First-principles data

cubic Al2CoIr (Fm-3m) / PBEsol / minimum optical phonon frequency ω_min at the Γ point (imaginary modes negative): 202.8 cm-1
rhombohedral AlInO3 (R3) / PBE / computed smallest direct gap: 2.612 eV
orthorhombic ordered In0.4Ga0.6Sb (Imm2), ε_[100] = -2.4%, uniaxial / optB88-vdW / average volume per atom: 32.6 Å^3/atom
TiTaAl2 (P4/mmm) / BLYP / computed VBM–CBM gap: 0.00 eV
rhombohedral Ti3HfLa4O14 (R-3m), biaxially strained by -1.2% in the (0001) plane / PBE / computed smallest direct gap: 2.957 eV
WC-type niobium nitride, biaxially strained by -1.6% in the (0001) plane / MACE-MPA-0 (machine-learned potential) (remark: without LO-TO splitting) / highest optical phonon frequency at Γ: 576 cm-1
ordered W0.5Mo0.5S2, freestanding sheet / PBE / E_vac − E_VBM: 5.86 eV
monoclinic SnHfO4 (P21/m), biaxially strained by +1% in the (010) plane / PBEsol / cell length a: 5.491 angstrom / length of lattice vector b: 3.419 angstrom / c-axis lattice parameter: 7.604 angstrom / density: 8.568 g/cm³ / average distance from each atom to its closest neighbor: 2.038 angstrom / minimum first-shell coordination distance d_min of Hf: 2.006 angstrom
orthorhombic Sn2NiAg5 (Pmm2), at 3 GPa / vdW-DF2 / DOS within ~0.2 eV of EF: 0.395 states/eV per atom
orthorhombic NbTiGe2 (Amm2) / PBEsol / compression modulus: 149 GPa
cubic FeLaSe3 (Pm-3m) / PBE / DOS within ~0.2 eV of EF: 0.969 states/eV per atom / spin polarization near the Fermi level: -68.71 % / maximum local spin moment: 2.587 μ_B
ZnAl2O4 spinel (Fd-3m), +1.2% biaxial strain in the (001) plane / PBEsol+U / electron effective mass: 0.35 m0
trigonal ordered Sn0.5Si0.5C (P3m1), ε_[0001] = -2%, uniaxial / PW91 / computed smallest direct gap: 2.246 eV
ZnGa2As2 (Cmmm), on the lattice of MgGa2As2 / r2SCAN (remark: doubtful: the k-mesh, or the interpolation on it, may be too coarse) / DOS within ~0.2 eV of EF: 0.399 states/eV per atom
trigonal Sc5BN6 (P3m1) / PBEsol (remark: doubtful) / c-axis lattice parameter: 15.01 angstrom
tetragonal Pd7Co2Fe3 (P-4m2) / MACE-MPA-0 (machine-learned potential) (remark: without LO-TO splitting) / highest optical phonon frequency at Γ: 212 cm-1
Cs2Nb2I3Br3 (Amm2), +1% biaxial strain in the (001) plane / HSE06@PBE / computed smallest direct gap: 1.633 eV
Sr2Fe2O5 (P4/mmm) / SevenNet-l3i5 (machine-learned potential) / C44: 38.50 GPa
GeSiO4 (Cmmm), +1.2% uniaxial strain along [100] / r2SCAN / static dielectric constant ε0: 12.1
Si5C4Ge (Imm2), -0.75% biaxial strain in the (001) plane / PBEsol / average volume per atom: 11.8 Å^3/atom
wurtzite indium antimonide / PET-OMat-S (machine-learned potential) / average volume per atom: 36.5 Å^3/atom [experimental value: InSb (F-43m): volume 34.12 Å³/atom (diffraction)]
tetragonal Rh2WTi (P4/mmm) / revPBE (remark: doubtful: it includes the strain energy of another functional's geometry) / E_form: -0.37 eV per atom
trigonal PdNa2C2 (P-3m1) / rSCAN / electron effective mass: 0.23 m0
orthorhombic Al3GaPSbAs2 (Amm2) / HSE06@PBE / computed VBM–CBM gap: 1.32 eV
cubic perovskite yttrium orthoaluminate / PBEsol / compression modulus: 216 GPa [experimental value: YAlO3 (Pnma): bulk modulus 204 GPa (room-temperature measured value quoted from Poirier)]
CuIn2Al3O8 (Cm), -0.8% biaxial strain in the (001) plane / PBE / average volume per atom: 11.3 Å^3/atom
monoclinic TiHfY2O7 (Cm) / HSE06 / computed smallest direct gap: 6.059 eV
cubic tungsten ditelluride (WTe2) (Pa-3) / WC (remark: doubtful: it includes the strain energy of another functional's geometry) / E_form: 0.40 eV per atom [experimental value: WTe2 (Pmn21): formation enthalpy -0.131 eV/atom (single crystal, 298.15 K, fluorine combustion calorimetry)]
monoclinic titanium orthosilicate (TiSiO4) (P2) / PBEsol / average volume per atom: 15.9 Å^3/atom
HfZrO4 (P-4m2) / WC (remark: doubtful) / harmonic average of the effective mass of holes over crystal directions: 1.594 m0
rhombohedral AlRuBi2O6 (R-3) / PBEsol / DOS within ~0.2 eV of EF: 0.444 states/eV per atom / spin polarization near the Fermi level: -85.76 % / maximum local spin moment: 0.719 μ_B
orthorhombic CaSrAsI (Pmm2) / r2SCAN+D3(BJ)-ATM / relative permittivity εr (electronic contribution, averaged over directions): 4.436 / isotropically averaged refractive index n(λ → ∞): 2.106